Simulation summary

DFT (PBE) run on HfCoGe2Si2 (R3m), -1% biaxial strain in the (11-20) plane finished: V/N = 16 A^3/atom
DFT (PBE) run on Na3CaYSe4 (P-43m) finished: V/N = 31 A^3/atom
DFT (PBE) run on LaSrRbTeO6 (F-43m, cubic), +0.8% biaxial strain parallel to (111) (remark: doubtful: the cells may differ in a second way, such as a distortion that only some of them made, so their differences needn't come from the stated change) finished: V/N = 16 A^3/atom
PET-OMat-S (machine-learned potential) run on antifluorite Na2Se (Fm-3m, cubic) finished: V/N = 27 A^3/atom; vs measured: volume 26.31 Å³/atom (diffraction)
CHGNet 0.3.0 (machine-learned potential) run on SnTiPb2O6 (Fm-3m, cubic) finished: V/N = 13 A^3/atom
DFT (PBEsol) run on InNaTe2 (I4/mcm, tetragonal), external pressure of 2 GPa finished: V/N = 28 A^3/atom; vs measured: InNaTe2 (I4/mcm) at ambient pressure: volume 31.53 Å³/atom (diffraction)
DFT (PBE) run on SnZrBa2O6 (P4/mmm, tetragonal) finished: V/N = 15 A^3/atom
DFT (r2SCAN) run on rutile NiF2 (P42/mnm, tetragonal), +1.6% biaxial strain parallel to (001) finished: V/N = 11 A^3/atom; vs measured: unstrained NiF2 (P42/mnm): volume 11.11 Å³/atom (diffraction)
DFT (PBE) run on monoclinic ZrO2 (P21/c), +1.5% biaxial strain in the (001) plane finished: V/N = 12 A^3/atom; vs measured: unstrained ZrO2 (P21/c): volume 11.88 Å³/atom (diffraction)
DFT (PBEsol) run on B2 CuTi (Pm-3m, cubic) finished: V/N = 14 A^3/atom; vs measured: CuTi (P4/mmm): volume 14.08 Å³/atom (diffraction)
DFT (PBE) run on AlTa (R-3m, rhombohedral) finished: V/N = 17 A^3/atom
DFT (PBEsol) run on NiMoGe4 (R-3m, rhombohedral) finished: V/N = 16 A^3/atom
DFT (PBE) run on HfGeSi2O8 (Pm, monoclinic) finished: V/N = 10 A^3/atom
GFN1-xTB (tight binding) run on SiC (Cm, monoclinic) finished: V/N = 12 A^3/atom; vs measured: SiC (R3m): volume 10.35 Å³/atom (diffraction)
DFT (r2SCAN) run on fcc Co finished: V/N = 11 A^3/atom; vs measured: volume 11.17 Å³/atom (diffraction)
PET-MAD-S 1.6 (machine-learned potential) run on beta-CsCl finished: V/N = 43 A^3/atom; vs measured: volume 43.24 Å³/atom (diffraction)
DFT (PBE) run on Co2Ge (Pnma, orthorhombic) finished: V/N = 12 A^3/atom
DFT (PBEsol) run on paraelectric TaLiO3 finished: V/N = 11 A^3/atom; vs measured: TaLiO3 (R3c): volume 10.56 Å³/atom (diffraction)
DFT (PBEsol) run on PdPt3Fe12 (I4/mmm, tetragonal) finished: V/N = 12 A^3/atom
PET-OMat-S (machine-learned potential) run on ordered Hf0.5Zr0.5O2 (I41/a, tetragonal), uniaxial strain ε = -1.2% along [001] finished: V/N = 11 A^3/atom
DFT (PBEsol) run on PtIr7 (Cmmm, orthorhombic), -2.4% biaxial strain parallel to (010) finished: V/N = 14 A^3/atom
PET-MAD-S 1.6 (machine-learned potential) run on ordered Ta0.5Nb0.5C (P-6m2, hexagonal), +0.75% biaxial strain parallel to (0001) finished: V/N = 12 A^3/atom
DFT (PBE) run on ilmenite-type ZnSiO3 (R-3) finished: V/N = 9 A^3/atom; vs measured: ZnSiO3 (C2/c): volume 11.05 Å³/atom (diffraction)
DFT (PBEsol) run on NbTa2TiO8 (Immm, orthorhombic), uniaxial strain ε = +2% along [100] finished: V/N = 11 A^3/atom
DFT (PBEsol) run on Al4LiAu (Cccm, orthorhombic) finished: V/N = 16 A^3/atom
rev-vdW-DF2 run on CaHfAs2 (R-3m) finished: V/N = 23 A^3/atom
DFT (PBE) run on ZnMgSSe (R3m, rhombohedral) finished: V/N = 24 A^3/atom
PBEsol+D3 run on MgZnO2 (I41/amd) finished: V/N = 9 A^3/atom
GFN1-xTB (tight binding) run on WNbS4 (Cm, monoclinic) finished: V/N = 16 A^3/atom
PET-OMat-S (machine-learned potential) run on InGaNAs (Pm) finished: V/N = 20 A^3/atom
DFT (PBE) run on SnSi2Ge3 (I-4m2) finished: V/N = 24 A^3/atom
DFT (PBEsol) run on PbGe11 (P3m1, trigonal) finished: V/N = 24 A^3/atom